Computed values

MgYAuSn intermetallic (No. 216) by PBE → E<sub>form</sub> -0.60 eV per atom
PtAg<sub>3</sub>Sn<sub>4</sub> intermetallic (No. 10) by PET-OMAD-S (machine-learned potential) → E<sub>form</sub> -0.14 eV per atom
columbite MgNb<sub>2</sub>O<sub>6</sub> by r2SCAN (remark: doubtful: it includes the strain energy of another functional's geometry) → E<sub>form</sub> -2.90 eV per atom; vs experiment: formation enthalpy = -2576 kJ/mol (powder, DSC heat of reaction of MgO with Nb2O5)
As2SeTe2 (C2/m) by r2SCAN (remark: doubtful: it includes the strain energy of another functional's geometry) → E<sub>form</sub> 0.05 eV per atom
HfGeTiO<sub>6</sub> (No. 156) by PBEsol (remark: doubtful: it includes the strain energy of another functional's geometry) → E<sub>form</sub> -2.57 eV per atom
MnFeCo<sub>6</sub> intermetallic (No. 123) by PBEsol → E<sub>form</sub> 0.07 eV per atom
Ge2Ga2Te5 (P-3m1) by r2SCAN (remark: doubtful: it includes the strain energy of another functional's geometry) → E<sub>form</sub> -0.10 eV per atom
YbTiWO<sub>6</sub> (ytterbium titanium tungsten oxide) (No. 99) by PBE → E<sub>form</sub> -2.70 eV per atom
Zn<sub>4</sub>GeSiO<sub>8</sub> (No. 82) by RPBE (remark: doubtful: it includes the strain energy of another functional's geometry) → E<sub>form</sub> -1.64 eV per atom
Mg<sub>10</sub>TlCd intermetallic (No. 5) by PBE → E<sub>form</sub> -0.03 eV per atom
Pd<sub>3</sub>Au<sub>3</sub>In<sub>2</sub> intermetallic (No. 166) by PBE → E<sub>form</sub> -0.28 eV per atom
LiNbF<sub>6</sub> (lithium niobium fluoride) (No. 148) by PBEsol → E<sub>form</sub> -3.21 eV per atom
TiMo intermetallic (No. 65) by MACE-MPA-0 (machine-learned potential) → E<sub>form</sub> -0.10 eV per atom
Sr<sub>2</sub>CrGe<sub>2</sub>O<sub>8</sub> (No. 100) by PBE+U → E<sub>form</sub> -2.47 eV per atom
Ta2NbC3 (Immm) by PBEsol → E<sub>form</sub> -0.67 eV per atom
AuAgIn<sub>3</sub> intermetallic (No. 5) by PBE → E<sub>form</sub> -0.04 eV per atom
GeMgSeTe (P4/mmm) by r2SCAN (remark: doubtful: it includes the strain energy of another functional's geometry) → E<sub>form</sub> -0.61 eV per atom
alpha2-Ti<sub>3</sub>Ga by PBEsol → E<sub>form</sub> -0.35 eV per atom
Mg<sub>5</sub>S<sub>2</sub>Se<sub>2</sub>Te (No. 160) by RPBE → E<sub>form</sub> -1.21 eV per atom
YGaAl2O6 (R32), R32 order with 0% unlike pairs by MACE-MPA-0 (machine-learned potential) → E<sub>form</sub> -2.91 eV per atom
In<sub>4</sub>PAsSb<sub>2</sub> (No. 160) by PET-OMAD-S (machine-learned potential) → E<sub>form</sub> -0.10 eV per atom
AlB<sub>3</sub>N<sub>3</sub>Sb (No. 25) by PBE+D3(BJ) → E<sub>form</sub> -0.14 eV per atom
KInH<sub>2</sub>O<sub>2</sub> (No. 38) by rev-vdW-DF2 → E<sub>form</sub> -1.09 eV per atom
beta-BiI (C2/m) by PBE+D3(BJ) → E<sub>form</sub> -0.51 eV per atom; vs experiment: formation enthalpy = -13.33 kcal/mol (298 K)